| Compound | Space group | Case | Method | Remark | Result | observed |
|---|---|---|---|---|---|---|
| orthorhombic BaI2 | Pnma | (001) surface, 21.1 Å film | PBE+D3 | - | electron affinity 1.76 eV | - |
| cotunnite-type thorium disulfide | - | (001) face, 4.3 Å film | DFT-LDA | doubtful: it includes the strain energy of another functional's geometry | γ_surf 0.46 J m⁻² | - |
| α-germanium nitride | - | Hᵢ⁰ defect, 28-atom cell, N-rich | optB88-vdW | doubtful: it includes the strain energy of another functional's geometry | energy of formation 1.59 eV | - |
| M'-yttrium tantalate | P2/c | (010) face, 16.6 Å film | GGA-PBE | - | E_vac − E_VBM 7.53 eV | - |
| NiNbSi | F4̄3m | (110) face, 10.0 Å film | GGA-PBE | - | γ_surf 1.76 J m⁻² | - |
| Li3Cl2Br | Immm | - | GW (G0W0 from PBE) | - | calculated band-gap energy 7.98 eV | - |
| L12 Ni3Fe | Pm-3m | (111) surface, 8.2 Å film | GGA-PBE | - | magnetic moment 1.19 μB per atom | - |
| NiO (nickel oxide) | R3̄m | Hᵢ⁰ defect, 28-atom cell | GGA-PBE | doubtful: the moment doesn't fit the electron count, so bands are partly filled on this k-mesh | calculated largest spacing between adjacent energy levels near the Fermi level 0.656 eV; calculated highest occupied to lowest unoccupied eigenvalue gap 0.000 eV | undoped NiO (R-3m): band gap 4.0 eV (powder, O K-edge x-ray emission and absorption) |
| Al₂NiRu | P4/mmm | (110) face, 8.4 Å film | GGA-PBE | doubtful: it includes the strain energy of another functional's geometry | γ_surf 1.91 J m⁻² | - |
| SnLiSr | P6₃/mmc | In_{Sn} defect, 8.33% In | RPBE | - | density of electronic states g(E) within roughly 0.4 eV on either side of the Fermi level 0.240 states/eV per atom | - |
| NiZrSi₂ | Pmn2₁ | (010) face, 5.7 Å film | GGA-PBE | - | γ_surf 2.01 J m⁻² | - |
| Si₄Ge₃C | P4̄3m | - | GGA-PBE | - | average volume per atom 18.4 Å3/atom | - |
| Cu₅Ni | C2/m | (100) face, 11.4 Å film | PET-OMat-S (machine-learned potential) | - | γ_surf 1.76 J m⁻² | - |
| GaAu | Pnma | (100) face, 12.4 Å film | DFT-LDA | doubtful: it includes the strain energy of another functional's geometry | γ_surf 1.19 J m⁻² | - |
| SnGeSi₄O₁₂ | C2 | - | HSE06@PBE | - | calculated band-gap energy 5.52 eV | - |
| orthorhombic tridymite (silica) | C222₁ | (110) face, 4.4 Å film | PBE0@PBE | - | E_vac − E_VBM 10.14 eV | SiO2 (amorphous): ionisation energy 9.4 eV |
| BaSrTi₂O₆ (BST50) | P4mm | Zr_{Ti} defect (6-fold site), 1 in 6 | PBE0 | - | calculated largest spacing between adjacent energy levels near the Fermi level 4.102 eV; calculated highest occupied to lowest unoccupied eigenvalue gap 4.102 eV | Ba0.5Sr0.5TiO3 (alloy, Pm-3m): optical gap 3.96 eV (film) |
| K₃SbSe₄ (potassium tetraselenoantimonate) | R3c | Cl_{Se} defect (4-fold site), 1 in 16 | r2SCAN meta-GGA | - | calculated largest spacing between adjacent energy levels near the Fermi level 0.842 eV; calculated highest occupied to lowest unoccupied eigenvalue gap 0.420 eV | - |
| Pb₂ZrTiO₆ (PZT 50/50) | P4mm | - | HSE03 | - | calculated band-gap energy 3.44 eV | - |
| Sn₃STe₂ | P3̄m1 | (101̄0) face, 15.0 Å film | GGA-PBEsol | - | γ_surf 0.38 J m⁻² | - |
| CaAl2Si2 | - | (11-20) film, about 8 Å thick, with Li for the outermost Ca | GGA-PBE | - | work function Φ 4.83 eV | - |
| Pt3Se2S4 | - | sheet | HSE06 hybrid DFT | doubtful: it includes the strain energy of another functional's geometry | ΔE_mix vs. isostructural 2D PtSe₂ and 2D PtS₂ 4.874 meV atom⁻¹ | - |
| AgAuS | Cmcm | (100) surface, 4.5 Å film | WC | doubtful: it includes the strain energy of another functional's geometry | γ_surf 0.41 J m⁻² | - |
| Cd₂BaP₂ | P3̄m1 | V_{Ba}⁰ defect, 30-atom cell, from the pure elements | MACE-MPA-0 (machine-learned potential) | - | energy of formation 3.39 eV | - |
| CsHClF | Ima2 | (010) face, 10.3 Å film | optB86b-vdW | doubtful: it includes the strain energy of another functional's geometry | γ_surf 0.23 J m⁻² | - |
| Ce₂O₃ (cerium(III) oxide) | - | (0001)-oriented film, about 12 Å thick | r2SCAN meta-GGA | - | work function Φ 2.54 eV | - |
| AlBN₂ | Pmc2₁ | - | r2SCAN meta-GGA | - | one-third of the trace of the high-frequency dielectric tensor 4.503; isotropically averaged refractive index n(λ → ∞) 2.122 | - |
| ZrHfN₂ | P1̄ | Sc_{Zr} defect, 1 in 8 | GGA-PBE | - | density of electronic states g(E) within roughly 0.4 eV on either side of the Fermi level 0.307 states/eV per atom | - |
| V2AlC MAX phase | P63/mmc | B substituting for C, 1 in 8 | DFT-LDA | doubtful: it includes the strain energy of another functional's geometry | ΔE_sub 0.78 eV | - |
| Pd2SbHg | Fm-3m | neutral Sb vacancy, 32-atom cell | r2SCAN meta-GGA | - | density of electronic states g(E) within roughly 0.4 eV on either side of the Fermi level 0.361 states/eV per atom | - |
| InTlLa₂Li₄ | R3̄m | - | GGA-PBEsol | - | density of electronic states g(E) within roughly 0.4 eV on either side of the Fermi level 0.366 states/eV per atom | - |
| WHfO₄ | P2₁ | - | GGA-PBEsol | - | average volume per atom 10.8 Å3/atom | - |